Calculated properties

When CdZn$_{2}$S$_{2}$Se (P3m1, #156) is calculated with WC, the computed lowest direct band-gap energy E$_{dir}$ is 0.569 eV. When Li$_{4}$TaBiNb$_{2}$O$_{12}$ (R3, #146) is calculated with rev-vdW-DF2, the computed lowest direct band-gap energy E$_{dir}$ is 2.167 eV. When ordered In$_{0.75}$Al$_{0.25}$P (Pmm2, #25) is calculated with DFT-PBEsol, the computed lowest direct band-gap energy E$_{dir}$ is 1.082 eV. Experimentally, In0.75Al0.25P (alloy, P63mc) has a band gap of 2.05 eV (nanostructure, 300 K, cathodoluminescence). We ran DFT-PBE on Pb2HfTiS6 (Amm2) and found that its computed lowest direct band-gap energy E$_{dir}$ is 1.039 eV.